formula; symmetry; measured; method; remark; result
BaNiF4 (barium nickel fluoride); Cmc21; -; r2SCAN+U, with HSE06's ε∞; -; total (electronic + ionic) dielectric constant 10
Ni3P; I-4; -; r2SCAN+D3; -; "polycrystalline shear modulus G 67.6 GPa; aggregate Young's modulus 185 GPa; isotropic Poisson ratio ν 0.365; elastic stiffness coefficient c11 297 GPa; elastic stiffness coefficient c12 200 GPa; elastic stiffness coefficient c13 187 GPa"
Mn3Ta2O8; I41/a; -; DFT (r2SCAN); -; μ_spin(Mn) 4.22 Bohr magnetons
LaTe3 (lanthanum tritelluride); Cmcm; -; DFT (PBE); -; formation energy from the elements -1.1 eV/atom
K2Si2O5 (potassium disilicate); Cc; -; revPBE; it relaxed far from the starting structure; theoretical smallest valence-to-conduction band separation at the same k-point 4.38 eV
orthorhombic gadolinium scandate; -; -; r2SCAN+D3; -; formation energy from the elements -3.9 eV/atom
andradite (Ca3Fe2Si3O12); -; shear modulus 90 GPa (andradite, garnet, single crystal, 298 K, 96 mol% andradite), C11 289 GPa (andradite, garnet, single crystal, 298 K, 96 mol% andradite), C12 92 GPa (andradite, garnet, single crystal, 298 K, 96 mol% andradite); vdW-DF3-opt2; -; "polycrystalline shear modulus G 80.3 GPa; aggregate Young's modulus 204 GPa; isotropic Poisson ratio ν 0.268; elastic stiffness coefficient c11 263 GPa; elastic stiffness coefficient c12 87.6 GPa; elastic stiffness coefficient c13 87.6 GPa"
marcasite-type iron diselenide; -; a = 4.789, b = 5.777, c = 3.579 Å (148 K, diffraction, on the paper's own axes); DFT (r2SCAN); -; "a-axis lattice constant 4.781 angstrom; b 5.756 angstrom; cell length c 3.582 angstrom"